DFT results

zinc monoarsenide (ZnAs) in Pbca, No. 61, at 8 GPa by r2SCAN -> longest distance from As to its first shell of neighbours 2.593 Å, change in volume -8.563 %
fluorite-type strontium fluoride by PBEsol -> volume 16.0 Å³ per atom; vs experimental value: volume 16.26 Å³/atom (diffraction)
CdHgS<sub>2</sub> in Cm, No. 8, constrained to the HgZnS<sub>2</sub> lattice by PBEsol+U (remark: doubtful: a control may not isolate what it is meant to, or may not be quite as described) -> calculated smallest direct gap 0.595 eV
K<sub>4</sub>H<sub>3</sub>F in I4/mmm, No. 139, at 6 GPa by r²SCAN+D3(BJ) -> calculated smallest direct gap 4.076 eV
In<sub>4</sub>SrBaO<sub>8</sub> in P-31m, No. 162 by EV93 -> electron effective mass 0.33 electron masses
Mo<sub>5</sub>W<sub>2</sub>Ta in I4/mmm, No. 139 by r2SCAN -> volume 16.0 Å³ per atom
AlCuPtAg in Pmmm, No. 47 by rev-vdW-DF2 -> density of states within about 0.4 eV of the Fermi level 0.356 states/eV per atom
Sn<sub>2</sub>InNi<sub>3</sub> in P6/mmm, No. 191, (0001) biaxial strain, ε = +1.5% by SG4 (remark: without LO-TO splitting) -> highest zone-center phonon 256 cm⁻¹
Sc<sub>2</sub>CS in R3m, No. 160 by PBEsol -> formation energy -1.33 eV per atom
InZnLaSc in F-43m, No. 216 by r²SCAN+SOC -> volume 25.0 Å³ per atom
Ba2GaAl7 in P-4m2 by HSE06 (remark: doubtful) -> density of states within about 0.2 eV of the Fermi level 0.164 states/eV per atom
Zn<sub>6</sub>S<sub>3</sub>Se<sub>2</sub>Te in P3m1, No. 156, under biaxial strain of +1.5% in the (0001) plane, other dimensions fixed by SevenNet-l3i5+D3(BJ) (machine-learned potential) -> energy relative to the unstrained cell 4.344 meV/atom, mean in-plane stress, positive in tension 2.034 GPa